Crystal; Symmetry; Case; measured; Functional; Remark; Result
wurtzite ZnTe; -; biaxially strained by -3% in the (11-20) plane; unstrained ZnTe (F-43m): electron mass = 0.12 m_e (weighted average over directions); TASK; -; electron band mass 0.22 m0
PtS2Cl6; P-1, #2; under 1 GPa pressure; -; r2SCAN+D3(BJ); -; average volume per atom 23.5 Å^3/atom
α-PbO2-type GeO2; Pbcn, #60; biaxially strained by -3% in the (010) plane; unstrained GeO2 (P42/mnm): volume = 9.26 Å³/atom (diffraction); GGA-PBEsol; -; average volume per atom 8.9 Å^3/atom
Cs2CdSbH; P2_1/m, #11; -; -; r2SCAN meta-GGA; doubtful; direction-averaged hole mass m_h (harmonic mean) 2.518 m0
Pd5Ag2Se; I4mm, #107; -; -; GGA-PBEsol; -; ΔE_f -0.07 eV per atom
MgSnPAs; I2_12_12_1, #24; -; -; PET-OMat-S (machine-learned potential); -; "Voigt–Reuss–Hill shear modulus 25.42 GPa; Hill-averaged Young's modulus 64.97 GPa; Poisson's ratio (Hill) 0.278; polycrystalline longitudinal sound velocity 4.649 km s⁻¹; shear sound speed (polycrystalline) 2.578 km s⁻¹; θ_D from the mean sound velocity 284.9 K"
PdNi2Ag2In; P3m1; on the lattice of PdNi2Cu2In; -; GGA-PBEsol; -; "optical reflectivity at a wavelength of 589 nm 56.81 %; real refractive index (589 nm) 2.419; imaginary part of the refractive index at 589 nm 3.273; real refractive index (193 nm) 1.621; imaginary part of the refractive index at 193 nm 1.538"
brownmillerite Sr2In2O5; Ima2; -0.8% biaxial strain in the (100) plane; -; GGA-PBEsol; doubtful; direction-averaged hole mass m_h (harmonic mean) 0.732 m0